First-principles data

Crystal, Space group, Case, measured, Method, Result
Hf2NbGa2, P4/mbm, -, -, PET-OMat-S (machine-learned potential), elastic stiffness constant C44 96.73 GPa; ν (Hill average) 0.276; longitudinal sound velocity v_l (polycrystalline) 4.612 km/s; polycrystalline transverse sound velocity 2.566 km/s; θ_D from the mean sound velocity 321.2 K
Zr2SnS2Se4, P3m1, -, -, r2SCAN, calculated energy gap 0.55 eV
ScGaB2O6, R-3, -, -, r2SCAN, incompressibility 194 GPa
MgSc2SiO6, R-3, -, -, SevenNet-0 (machine-learned potential), incompressibility 164 GPa
ordered Ge0.5Sn0.5Te, P4/mmm, -, -, GAM, mean atomic volume 33.3 A^3/atom
Co3Fe2Pt, P3m1, -, -, r2SCAN, formation energy per atom -0.02 eV per atom
LaZn3Al, I4mm, -, -, LDA, DOS within ~0.2 eV of E_F 0.443 states/eV per atom
ordered Sn0.5Ge0.5S0.5Te0.5, Pm, "+3% uniaxial deformation along [010], cell otherwise fixed", -, r²SCAN0, calculated smallest direct gap 1.751 eV
TaAl8, I4/mmm, -, -, PBEsol, mean atomic volume 16.1 A^3/atom
cubic perovskite BaNbO3, -, -1% biaxial strain parallel to (110), unstrained BaNbO3 (Pm-3m): volume 13.18 Å³/atom (diffraction), r2SCAN, mean atomic volume 13.6 A^3/atom
Ga2Al5Sb7, R3m, -, -, SevenNet-l3i5 (machine-learned potential), arithmetic mean of the Voigt and Reuss shear moduli 16.56 GPa; Hill Young's modulus E_H 43.53 GPa; elastic stiffness constant C11 63.34 GPa; elastic stiffness constant C12 28.05 GPa; elastic stiffness constant C13 25.48 GPa; elastic stiffness constant C33 66.80 GPa
Ta4Fe2NiPtSn4, I-4, -, -, r2SCAN, mean atomic volume 18.2 A^3/atom
Ru2Ir3Ag3, Pmm2, -, -, HSE12, DOS within ~0.2 eV of E_F 0.756 states/eV per atom
IrIn2, Fddd, +3% biaxial strain parallel to (001), -, r2SCAN, unit-cell parameter a 5.520 angstrom; unit-cell parameter b 10.19 angstrom; lattice parameter c 17.65 angstrom; calculated density 11.29 g/cm^3; average distance from each atom to its closest neighbor 2.762 angstrom; shortest center-to-vertex distance in the In coordination polyhedron 2.711 angstrom
Hf4Mo, R-3m, -, -, PBEsol, lowest optical-branch frequency at the BZ center (negative for an imaginary mode) 75.04 cm⁻¹
TiZr3SiGe, P-6m2, -, -, r2SCAN, mean atomic volume 18.2 A^3/atom